First-principles data

| crystal | symmetry | case | method | remark | result | experimental value |
|---|---|---|---|---|---|---|
| AlIn3S6 | No. 141 | - | r2SCAN | - | density 4.15 g/cm³; cohesive energy 3.72 eV/atom | - |
| orthorhombic NaBF4 | - | element: B, hole: whole | r2SCAN | - | distance of the first peak above the first inflection 0.4 eV | - |
| HfMnBi2O6 | No. 146 | - | r²SCAN+U | - | bulk modulus 82 GPa | - |
| Ag8Ba | No. 44 | - | r2SCAN | - | bulk modulus 67 GPa | - |
| TiCuGdLaO6 | No. 4 | - | r²SCAN+U | the magnetic order is undecided | largest atomic moment 6.84 μB; magnetisation 0.00 T; lead of parallel spins over the best other order -58.5 meV per magnetic atom | - |
| Al2Si5C5N2 | No. 160 | - | r²SCAN+rVV10 | - | volume 10.3 Å³ per atom | - |
| TiV2O7 | Cc | - | r²SCAN+U+rVV10 | - | magnetic moment 0.00 μB per atom | - |
| Ga2ZnGeN4 | No. 121 | - | r²SCAN+rVV10 | - | formation energy -0.55 eV per atom | - |
| IrO3 (11-20) | No. 167 | - | r2SCAN | - | surface energy 0.95 J/m² | - |
| Fe12Tb5Sb7 | No. 123 | double counting: fixed, bands: r2scan, kelvin: 600 | r²SCAN+DMFT at 600 K with a fixed double counting, paramagnetic, with an assumed rate for phonons | - | resistivity at 600 K by DMFT 242 μΩ cm; paramagnet's Seebeck coefficient at 600 K by DMFT -9 μV/K | - |
| Sn2AgTeSe2 | No. 139 | - | r2SCAN | - | formation energy -0.29 eV per atom | - |
| Zn2CdYP3 | No. 36 | - | r²SCAN+rVV10 | - | density 4.96 g/cm³; cohesive energy 3.52 eV/atom | - |
| Pt4Zn3Al | I4/mmm | - | r2SCAN | - | formation energy -0.75 eV per atom | - |
| MgTi3N4 | R-3m | spin-orbit: if heavy | r2SCAN | - | resistivity at 300 K of a square wire 8 nm wide in r2SCAN, with any correction for spin-orbit coupling 70.4 μΩ cm | - |
| WVO5 | No. 129 | - | r²SCAN+U | the magnetic order is undecided | magnetic moment 0.14 μB per atom | - |
| ZnMgO2 | No. 156 | - | HSE06 | - | calculated least direct gap 3.53 eV; density 4.26 g/cm³; energy above competing phases 42 meV/atom | ZnMgO2 (alloy, P63mc): band gap 4.5 eV (film) |